alpha-lithium aluminum hydride was studied in r2SCAN, where its average volume per atom equals 11 Å3/atom. When it is measured, the volume is 11.47 Å³/atom (diffraction).

Within r2SCAN, Ba$_{3}$YBi$_{2}$ (No. 123) (nonmagnetic calculation) is found to have an average volume per atom of 41 Å3/atom.

Within r2SCAN, Cu$_{4}$AsTe$_{3}$ (No. 42) is found to have an average volume per atom of 22 Å3/atom.

La2CuAuGa4 (Amm2) was studied in r²SCAN+rVV10, where its average volume per atom equals 21 Å3/atom.

Within r2SCAN, LuLi6P3 (P-3m1) is found to have an average volume per atom of 16 Å3/atom.

LuAu$_{4}$ (No. 87) was studied in PBE, where its average volume per atom equals 19 Å3/atom.

Within r2SCAN, Mn$_{4}$FeB$_{2}$P (No. 140) is found to have an average volume per atom of 10 Å3/atom.

Within r²SCANh, mercuric sulfate (No. 31) is found to have an average volume per atom of 13 Å3/atom. As measured, HgSO4 (Pmn21) has a volume of 12.59 Å³/atom (diffraction).

LaHTe (No. 194) was studied in PBE, where its average volume per atom equals 23 Å3/atom.

Ga4HfO8 (C2/m) was studied in HSE06, where its average volume per atom equals 12 Å3/atom.

Within r2SCAN, Pb$_{2}$(PO$_{4}$)I (No. 2) is found to have an average volume per atom of 20 Å3/atom.

Within PBE, BaLaScO$_{4}$ (No. 36) is found to have an average volume per atom of 16 Å3/atom.